When RhGe2 (Fm-3m) is calculated with WC (remark: without LO-TO splitting), the highest optical phonon frequency at Γ is 182 cm^-1.

When the barium palladium phosphide BaPdP (P6$_3$/mmc) is calculated with PET-MAD-S 1.6 (machine-learned potential) (remark: without LO-TO splitting), the highest optical phonon frequency at Γ is 250 cm^-1.

We ran rVV10 on trifluorophosphine sulfide (Pmn2$_1$) (at 0.5 GPa) (remark: without LO-TO splitting) and found that its highest optical phonon frequency at Γ is 891 cm^-1.

We ran DFT-r2SCAN on Zr$_2$Ir intermetallic (I4/mcm) (+4.5% shear strain between [100] and [001]) (remark: without LO-TO splitting) and found that its highest optical phonon frequency at Γ is 203 cm^-1.

We ran rVV10 on Ti$_2$SSe$_3$ (P$\bar{1}$) (remark: without LO-TO splitting) and found that its highest optical phonon frequency at Γ is 331 cm^-1.

We ran DFT-r2SCAN on tantalum(V) oxide (Cmmm) (remark: without LO-TO splitting) and found that its highest optical phonon frequency at Γ is 859 cm^-1.

When B20 NiSi (P213) (-3% biaxial strain in the (001) plane) is calculated with HSEsol (remark: without LO-TO splitting), the highest optical phonon frequency at Γ is 414 cm^-1. When NiSi (Pnma) is measured, the highest zone-centre phonon is 398 cm⁻¹ (film, Raman scattering at room temperature).

We ran HSEsol on Ru$_2$Pt intermetallic (P$\bar{6}$m2) (remark: without LO-TO splitting) and found that its highest optical phonon frequency at Γ is 295 cm^-1.

We ran BEEF-vdW on τ-manganese aluminum (P4/mmm) (+1% uniaxial strain along [100], other dimensions held) (remark: without LO-TO splitting) and found that its highest optical phonon frequency at Γ is 324 cm^-1.

We ran DFT-r2SCAN on silver(I) hexafluoroantimonate (R$\bar{3}$) (at 6 GPa) (remark: without LO-TO splitting) and found that its highest optical phonon frequency at Γ is 658 cm^-1.

We ran DFT-PBEsol on AgCu$_2$AsTe$_4$ (I$\bar{4}$2m) (+1.6% biaxial strain in the (001) plane) (remark: without LO-TO splitting) and found that its highest optical phonon frequency at Γ is 192 cm^-1.

We ran DFT-HSE06 on Cd$_3$Zn$_2$Al intermetallic (Cmmm) (remark: without LO-TO splitting) and found that its highest optical phonon frequency at Γ is 187 cm^-1.

When seleninyl difluoride (Pca2$_1$) (at 8 GPa) is calculated with PET-OMAD-S+D3(BJ) (machine-learned potential) (remark: without LO-TO splitting), the highest optical phonon frequency at Γ is 844 cm^-1.

We ran DFT-PBEsol on Mg2ZnO3 (Cc) (+2.4% biaxial strain in the (001) plane) (remark: without LO-TO splitting) and found that its highest optical phonon frequency at Γ is 523 cm^-1.

When Cs$_2$SrMgBi$_2$ intermetallic (P$\bar{4}$m2) is calculated with HSE12 (remark: without LO-TO splitting), the highest optical phonon frequency at Γ is 180 cm^-1.

When the sodium strontium lead chloride Na$_2$SrPbCl$_6$ (R3) (+2.25% shear strain between [11-20] and [1-100]) is calculated with DFT-r2SCAN (remark: without LO-TO splitting), the highest optical phonon frequency at Γ is 220 cm^-1.

We ran DFT-PBEsol on CsRbLi$_2$BrCl$_3$ (Cm) (remark: without LO-TO splitting) and found that its highest optical phonon frequency at Γ is 360 cm^-1.

We ran DFT-PBEsol on Y4AsBiSb2 (Cmmm) (-3.6% biaxial strain in the (001) plane) (remark: without LO-TO splitting) and found that its highest optical phonon frequency at Γ is 226 cm^-1.

We ran DFT-PBEsol on the nickel aluminum germanide Ni$_4$AlGe$_3$ (Im$\bar{3}$m) (remark: without LO-TO splitting) and found that its highest optical phonon frequency at Γ is 290 cm^-1.

We ran DFT-HSE06 on beta-ZrSi (Cmcm) (+1% biaxial strain in the (010) plane) (remark: without LO-TO splitting) and found that its highest optical phonon frequency at Γ is 387 cm^-1.

When the cesium rubidium selenide CsRbSe$_2$ (Pmc2$_1$) (on the lattice of CsRbTe2) is calculated with DFT-PBEsol (remark: without LO-TO splitting), the highest optical phonon frequency at Γ is 247 cm^-1.

We ran PET-OMat-S+D3(BJ) (machine-learned potential) on H$_3$SBr (R3m) (remark: without LO-TO splitting) and found that its highest optical phonon frequency at Γ is 2096 cm^-1.

We ran PET-OMAD-S (machine-learned potential) on RbCa$_3$ZnPAs$_2$ (Pmm2) (remark: without LO-TO splitting) and found that its highest optical phonon frequency at Γ is 274 cm^-1.

When In5GaSb6 (C222) is calculated with PET-MAD-S 1.6 (machine-learned potential) (remark: without LO-TO splitting), the highest optical phonon frequency at Γ is 196 cm^-1.

When Co2RuSi2 (I4/mmm) (+2% biaxial strain in the (001) plane, other dimensions held) is calculated with DFT-HSE06 (remark: without LO-TO splitting), the highest optical phonon frequency at Γ is 491 cm^-1.

When Ge$_2$Si$_3$C$_3$ (P3m1) (+3% shear strain between [11-20] and [1-100]) is calculated with PET-OMAD-S (machine-learned potential) (remark: without LO-TO splitting), the highest optical phonon frequency at Γ is 797 cm^-1.

When Mg$_3$CdO$_2$S$_2$ (C2) is calculated with DFT-r2SCAN (remark: without LO-TO splitting), the highest optical phonon frequency at Γ is 526 cm^-1.

When the magnesium vanadium indium nitride MgV$_4$InN$_2$ (P$\bar{6}$m2) is calculated with DFT-PBEsol (remark: without LO-TO splitting), the highest optical phonon frequency at Γ is 636 cm^-1.

When wurtzite MgTe (P63mc) (-1% uniaxial strain along [11-20]) is calculated with DFT-HSE06 (remark: without LO-TO splitting), the highest optical phonon frequency at Γ is 266 cm^-1.

We ran DFT-r2SCAN on monoclinic Na₂CaHfTe₄ (P2/m) (under 2 GPa pressure) (remark: without LO-TO splitting) and found that its highest optical phonon frequency at Γ is 221 cm^-1.

We ran HISS on C15 NbCr$_2$ (Fd$\bar{3}$m) (+1% biaxial strain in the (001) plane) (remark: without LO-TO splitting) and found that its highest optical phonon frequency at Γ is 441 cm^-1.

We ran DFT-HSE06 on cadmium diarsenide (I4$_1$22) (remark: without LO-TO splitting) and found that its highest optical phonon frequency at Γ is 265 cm^-1.